Simulation summary

BrF3 (Cmc2_1, no. 36), +0.5% (001) biaxial strain
functional: PBE+D3(BJ)
unit-cell parameter c: 6.008 Å
D_calc: 3.331 g/cm3
average nearest-neighbor distance: 1.877 Å
shortest F–neighbor distance in the first coordination shell: 1.806 Å
longest F bond length in the first coordination shell: 2.140 Å
experimental value: BrF3 (Cmc21): a = 5.315, b = 7.305, c = 6.624 Å (diffraction, on the paper's own axes)